Computed values

[DFT-PBEsol] HfTiN₂ (C2/m), (100) face, 4.6 Å film: calculated band-gap energy = 0.00 eV
[HSEsol] CsAuClF₂ (C2/m), (010) face, 9.8 Å film: calculated band-gap energy = 2.43 eV
[HISS] CuBiO₃ (P2₁/c), (001) face, 4.2 Å film: calculated band-gap energy = 2.58 eV
[M06-SX] ZrO2 (P42/nmc): calculated band-gap energy = 6.41 eV; vs lab value: band gap = 5.8 eV (tetragonal)
[r²SCAN+SOC] TaPt₂Si₃ (Pmc2₁), (110) face, 10.0 Å film: calculated band-gap energy = 0.00 eV
[GW (G₀W₀@r²SCAN)] M'-YTaO4 (P2/c): calculated band-gap energy = 5.95 eV; vs lab value: optical gap = 5.1 eV (at an unstated temperature, from absorption and luminescence, on a powder)
[HISS] CeIr₂Sn₂ (P4/nmm): calculated band-gap energy = 0.00 eV
[DFT-HSE06] L12 FePd₃, (311) face, 6.9 Å film: calculated band-gap energy = 0.00 eV; vs lab value: bulk FePd3 (Pm-3m): band gap = 0 eV (a metal, no gap)
[DFT-r2SCAN] Cs₂UBr₆ (dicesium uranium hexabromide) (Fm-3m), (111) face, 12.7 Å film (remark: doubtful): calculated band-gap energy = 0.00 eV
[BEEF-vdW] GdFeSi (P4/nmm): calculated band-gap energy = 0.00 eV
[HSEsol] In₂Ga₂SSe₃ (Pm), 2D slab, 1 layer: calculated band-gap energy = 2.41 eV
[DFT-r2SCAN] Mg₂CdZn₂Te₅ (I-4m2), (100) face, 8.9 Å film: calculated band-gap energy = 2.28 eV